[r2SCAN+rVV10] rock-salt YO: enthalpy of formation = -3.07 eV/atom
[r2SCAN] La2Pd2Cd (P4/mbm, No. 127), (201)-oriented surface: surface energy γ = 0.90 J m-2
[r2SCAN+rVV10] PbSnTe2 (P4/nmm, No. 129): density = 7.31 g/cc, energy above the convex hull of competing phases = 6 meV atom⁻¹, cohesive energy E_c = 3.27 eV/atom
[band alignment in G0W0 (on r2SCAN's bands)] InGaTeO6 (P312, No. 149), (0001)-oriented surface: quasiparticle ionisation energy (IE) from G_0W_0 = 10.08 eV, electron affinity χ of the lowest-energy surface from G_0W_0 = 6.07 eV
[r2SCAN] Rb4HfO4 (P-421c, No. 114): density = 4.86 g/cc, energy above the convex hull of competing phases = 34 meV atom⁻¹, cohesive energy E_c = 4.49 eV/atom
[r2SCAN+rVV10] CsRu4As3 (P4/mmm), (001) surface, another cut: surface energy γ = 0.70 J m-2
[r2SCAN] half-Heusler LuPtSb: net magnetic moment μ = 0.00 μB/atom
[r2SCAN+rVV10] Ba2BiInSe5 (Cmc21): enthalpy of formation = -1.45 eV/atom
[r2SCAN] GaAs grown in a hydrogen ambient (10^−1 bar, 1000 °C, anion share 0.69) with Zn at a doping level of 10^20.7 cm⁻³ and given a post-growth anneal at 550 °C: log10 of the hole concentration in cm⁻³ = 20.70, acceptor binding energy = 0.0222 eV, dopant supersaturation = -0.100 eV
[PBE] ThPt (Cmcm, No. 63): enthalpy of formation = -1.21 eV/atom
[learned potential, on a structure that it relaxed and DFT didn't] LaNiBC (P4/nmm, No. 129), (001)-oriented surface: ΔE_ads of N* (MLFF energy, MLFF-optimised geometry) = -1.11 eV, ΔE_ads of O* (MLFF energy, MLFF-optimised geometry) = -0.67 eV, MLIP adsorption energy difference (N minus O) at MLIP-optimized geometries = -0.45 eV
[HSE06] AgCuS (Cmcm, No. 63): theoretical direct gap E_g^dir = 1.04 eV [observed: AgCuS (room-temperature orthorhombic (beta), Cmc21): band gap = 1.25 eV (powder, 300 K, diffuse reflectance)]
[HSE06] KTl2InCl4 (I4/mmm, No. 139): theoretical band-gap energy = 1.99 eV
[PBEsol] TiN: the TiN(001) surface with 1 N and 4 O added, structure 9c9872: E − E_start = -4.32 eV
[LDA] rhodium on the (110) surface of silicon: Schottky barrier height for electrons = 0.896 eV, midgap state density (log10) = 14.53 per eV and cm², work of separation = 6.70 J m-2 [observed: Rh on Si: Schottky barrier for electrons = 0.72 eV (300 K, n-type; average where reported values spread)]
[r2SCAN+rVV10] 2H-AuAlO2 (P63/mmc): density = 9.64 g/cc, energy above the convex hull of competing phases = 19 meV atom⁻¹, cohesive energy E_c = 5.44 eV/atom
[r2SCAN] CaPdSi3 (I4mm, No. 107): V/N = 17.6 Å³/atom
[r2SCAN] Cs3NaW2O8 (Pmn21): V/N = 21.0 Å³/atom
[r2SCAN] CaPd3 (I4/mmm): V/N = 17.1 Å³/atom
[r2SCAN+rVV10] PdPb2 (Fm-3m, No. 225): V/N = 25.1 Å³/atom [observed: PdPb2 (I4/mcm): volume = 22.95 Å³/atom (diffraction)]
[r2SCAN+rVV10] ThIr3Sn2 (P6/mmm, No. 191), (0001)-oriented surface, alternative slab cut (remark: perhaps lowered by a distortion): surface energy γ = 1.57 J m-2
[r2SCAN] C15 HfW2 (Fd-3m), (331) surface: surface energy γ = 3.43 J m-2
[r2SCAN+rVV10] V2ReTc (Fm-3m, No. 225), (110)-oriented surface: surface energy γ = 3.72 J m-2
[r2SCAN] Ca5Pt2 (C2/c): net magnetic moment μ = 0.00 μB/atom